First-principles data

Within r2SCAN+rVV10, strontium nickelate (P63mc) is found to have a formation energy per atom of -2.00 eV atom⁻¹.
Within HSE06, Ca2YGa6 (P6/mmm) (remark: doubtful: it includes the strain energy of another functional's geometry) is found to have a formation energy per atom of -0.55 eV atom⁻¹.
Within PBEsol, Mo3MnGa2C2 (P3m1) is found to have a formation energy per atom of -0.20 eV atom⁻¹.
Within HSE06, BaRh2Sb (R-3m) (remark: doubtful: it includes the strain energy of another functional's geometry) is found to have a formation energy per atom of -0.76 eV atom⁻¹.
Within PET-OMat-S (machine-learned potential), IrPd5 (Amm2) is found to have a formation energy per atom of 0.09 eV atom⁻¹.
Within rVV10, Zr3TiSe8 (R-3m) is found to have a formation energy per atom of -1.23 eV atom⁻¹.
Within r2SCAN, Er2RuAu3Sn2 (P-4m2) is found to have a formation energy per atom of -0.53 eV atom⁻¹.
In3Al2P5 (Cm) was studied in PET-MAD-S 1.6 (machine-learned potential), where its formation energy per atom equals -0.51 eV atom⁻¹.
MgZr2N (R3m) was studied in HSE06 (remark: doubtful: it includes the strain energy of another functional's geometry), where its formation energy per atom equals -0.94 eV atom⁻¹.
In8NAs7 (R3) was studied in r2SCAN, where its formation energy per atom equals -0.18 eV atom⁻¹.
strontium yttrium oxide (Cmcm) was studied in r2SCAN, where its formation energy per atom equals -3.61 eV atom⁻¹.
TiTaMnIr (F-43m) was studied in rMS-RPBEl (remark: doubtful: it includes the strain energy of another functional's geometry), where its formation energy per atom equals -0.51 eV atom⁻¹.
MoGeSi (P4/nmm) was studied in HSE06 (remark: doubtful: it includes the strain energy of another functional's geometry), where its formation energy per atom equals -0.37 eV atom⁻¹.
Within AM05, NaAlSe2 (I-42d) (remark: doubtful: it includes the strain energy of another functional's geometry) is found to have a formation energy per atom of -0.98 eV atom⁻¹.
Within PET-OMat-S (machine-learned potential), ScAgTe2 (P-421m) is found to have a formation energy per atom of -0.79 eV atom⁻¹.
CdIn2SiAs4 (I-42m) was studied in HSE06, where its formation energy per atom equals -0.29 eV atom⁻¹.
Within PET-OMat-S (machine-learned potential), CaLaIr4AsP3 (Imm2) is found to have a formation energy per atom of -0.80 eV atom⁻¹.
CuClI (P-1) was studied in PBEsol, where its formation energy per atom equals -0.44 eV atom⁻¹.
La7NdRh2Ag6 (Fmm2) was studied in PET-OMat-S (machine-learned potential), where its formation energy per atom equals -0.39 eV atom⁻¹.
Experimentally, Pt2Al3 (P-3m1) has a formation enthalpy of -475 kJ/mol, or -0.9846 eV/atom (quoted from the de Boer and Pretorius compilations). Pt2Al3 (P-3m1) was studied in HSE06 (remark: doubtful: it includes the strain energy of another functional's geometry), where its formation energy per atom equals -1.17 eV atom⁻¹.
Within HSE06, RbScTe2 (R-3m) is found to have a formation energy per atom of -1.45 eV atom⁻¹.
MoRhP (Pnma) was studied in r2SCAN, where its formation energy per atom equals -0.64 eV atom⁻¹.
SrPdP (P63/mmc) was studied in PET-MAD-S 1.6 (machine-learned potential), where its formation energy per atom equals -1.12 eV atom⁻¹.
Within PBEsol, ordered K2.5Li0.5As (R-3m) is found to have a formation energy per atom of -0.36 eV atom⁻¹.